When AlBN₂ (space group P4̄m2) (+1% (001) biaxial strain) is calculated with r²SCAN (remark: without LO-TO splitting), the top zone-centre optical mode is 1071 cm-1.
We ran PET-OMAD-S (machine-learned potential) on ZnScS₂ (space group R3̄m) and found that its elastic stiffness coefficient c44 is 39.14 GPa, its Poisson's ratio (Hill) is 0.265, its speed of sound (longitudinal, polycrystalline) is 5.567 km/s, its S-wave velocity of the polycrystalline material is 3.150 km/s and its Debye temperature from elastic constants is 405.5 K.
When CaZn₃SeTe₃ (space group R3m) (-1.6% (0001) biaxial strain) is calculated with GGA-PBEsol (remark: without LO-TO splitting), the top zone-centre optical mode is 239 cm-1.
We ran HSE on GaAlS₂Se (space group Cm) and found that its calculated band gap is 2.95 eV.
When Tl2SCl6 (space group Immm) is calculated with PET-MAD-S 1.6 (machine-learned potential), the mean atomic volume is 26.0 Å3/atom.
We ran MS2 on Mg₄SSe₂Te (space group P4̄m2) and found that its calculated band gap is 2.60 eV.
We ran HSE on LuAuOSe (space group Cmme) and found that its lowest zone-center optical phonon frequency (negative if imaginary) is 24.82 cm-1.
When Cr₃Si (trichromium silicide) (space group Pm3̄n) is calculated with MACE-MPA-0 (machine-learned potential), the highest Gamma-point phonon wavenumber of the calculated cell is 350.6 cm-1.
We ran HSE12s on CaZrSb (space group P4/nmm) and found that its calculated band gap is 0.00 eV.
We ran PET-OMAD-S (machine-learned potential) on SrPtCu (space group P6̄m2) and found that its mean atomic volume is 21.7 Å3/atom.
We ran WC on In₂AlGaSe₄ (space group I4̄2m) and found that its mean atomic volume is 25.3 Å3/atom.
We ran r²SCAN on BaSrNb₂O₆ (space group Fm3̄m) and found that its electronic density of states near the Fermi level (within about 0.2 eV) is 0.246 states/eV per atom.
We ran r2SCAN+D3(BJ) on CuC₂N₃ (copper(I) dicyanamide) (space group Cmcm) and found that its mean atomic volume is 12.7 Å3/atom.
When Ga₄SbPBi₂ (space group I4̄) is calculated with GGA-PBEsol (remark: without LO-TO splitting), the top zone-centre optical mode is 327 cm-1.
We ran r2SCAN0 on ZnCdSSe (space group Cm) (at 1 GPa) and found that its calculated E_g^dir is 3.123 eV. As measured, Cd0.5Zn0.5S0.5Se0.5 (wurtzite, P63mc) has a band gap of 2.45 eV (film, 300 K, optical transmission).
We ran r²SCAN on Cu₄TiTe₄ (space group I4̄2m) and found that its lowest zone-center optical phonon frequency (negative if imaginary) is 63.62 cm-1.